Y4AsO4Cl (P2/m), -0.5% uniaxial strain along [010] by LDA → hole conductivity effective mass (directional harmonic mean) 0.642 m0, strain energy E_s 0.192 meV/atom, applied uniaxial stress (σ > 0 for tension) -0.783 GPa
HFeO2 (Pmn21) by GGA-PBEsol → E_form -1.25 eV per atom [measured: HFeO2 (goethite (α), Pnma): formation enthalpy = -559.3 kJ/mol (298 K)]
GaAlAsSb (P3m1), +1.6% biaxial strain in the (0001) plane by r²SCAN → cell volume per atom 26.5 Å³ per atom
tetragonal YNiSnSb (I-42d) by GGA-PBE → a-axis length 4.468 angstrom, c 38.38 angstrom
rhombohedral SnGeSSe (R3m) by r²SCAN (remark: doubtful: it relaxed to a cell whose proportions differ from the given one's by over 8%; without LO-TO splitting) → highest phonon wavenumber at q = 0 (without LO–TO splitting) 234 cm-1
monoclinic Li5TaO5 (C2/m), +1.5% [100] uniaxial strain by GGA-PBE → a-axis length 9.967 angstrom, lattice constant b 4.004 angstrom, c 5.848 angstrom, calculated density 4.449 g/cm³, ⟨d_NN⟩ 1.982 angstrom, minimum first-shell distance around O 1.968 angstrom
tetragonal Sc3In2N5 (I4/mmm) by GGA-PBEsol → cell volume per atom 11.8 Å³ per atom
wurtzite AlSb (P63mc), -2.4% biaxial strain in the (11-20) plane by MACE-MPA-0 (machine-learned potential) → cell volume per atom 29.1 Å³ per atom [measured: unstrained AlSb (F-43m): volume = 28.86 Å³/atom (diffraction)]
monoclinic Y2GaVO7 (Cm), -0.75% [010] uniaxial strain by SevenNet-l3i5 (machine-learned potential) → strain energy E_s 0.173 meV/atom, applied uniaxial stress (σ > 0 for tension) -0.500 GPa
trigonal Cs2PdC2 (P-3m1), P = 1 GPa by PET-OMat-S (machine-learned potential) (remark: without LO-TO splitting) → highest phonon wavenumber at q = 0 (without LO–TO splitting) 1839 cm-1 [measured: Cs2PdC2 (P-3m1) at ambient pressure: highest zone-centre phonon = 1841 cm⁻¹ (powder, Raman)]
cubic Y4As2Te3 (P-43m) by HSE → theoretical energy band gap 0.59 eV
rhombohedral Nb3VC2N2 (R3m) by r²SCAN → N(E) within ~0.2 eV of E_F 0.501 states/eV per atom
trigonal Zr2InS3 (P-3m1), P = 0.5 GPa by GGA-PBEsol → N(E) within ~0.2 eV of E_F 0.468 states/eV per atom
wurtzite MgO (P63mc) by GGA-PBE → cell volume per atom 12.5 Å³ per atom [measured: MgO (Fm-3m): volume = 9.34 Å³/atom (diffraction)]
tetragonal CsRbSn2Br6 (P4/mmm), +2% isotropic strain within the (100) plane by PET-OMat-S+D3(BJ) (machine-learned potential) → strain energy E_s 5.057 meV/atom, half-trace of the in-plane stress tensor (compression negative) 0.984 GPa
rhombohedral InBPAs (R3m) by GGA-PBE → calculated density 4.895 g/cm³, ⟨d_NN⟩ 2.224 angstrom, a-axis length 3.719 angstrom, c 19.68 angstrom, mean bond length between the B site and its 4 nearest neighbours 2.183 angstrom
trigonal TaW2MoN4 (P-3m1), -1.6% isotropic strain within the (0001) plane by MACE-MPA-0 (machine-learned potential) → cell volume per atom 10.0 Å³ per atom
tetragonal Na2Ge2Cl3Br3 (P-4m2) by GGA-PBEsol (remark: doubtful: the gap is so narrow that the bands may be inverted) → electron effective mass 0.05 m0
alpha-GaN by GGA-PBE (remark: without LO-TO splitting) → highest phonon wavenumber at q = 0 (without LO–TO splitting) 678 cm-1 [measured: highest zone-centre phonon = 692 cm⁻¹ (300 K, inelastic x-ray scattering)]
tetragonal TaCo2Al (P4/mmm) by SevenNet-l3i5 (machine-learned potential) (remark: doubtful: it relaxed to a cell whose proportions differ from the given one's by over 8%) → bulk elastic modulus 229 GPa
HfTaReZn (F-43m) by MACE-MPA-0 (machine-learned potential) → bulk elastic modulus 173 GPa
hexagonal FeI3O9 (P63) by r²SCAN → net magnetization 0.00 μ_B/atom
monoclinic VSn3S8 (P2/m) by LDA (remark: doubtful: it includes the strain energy of another functional's geometry) → E_form -0.61 eV per atom
tetragonal TiNiCu (I4mm), -1% [110] uniaxial strain by vdW-DF2 → cell volume per atom 13.7 Å³ per atom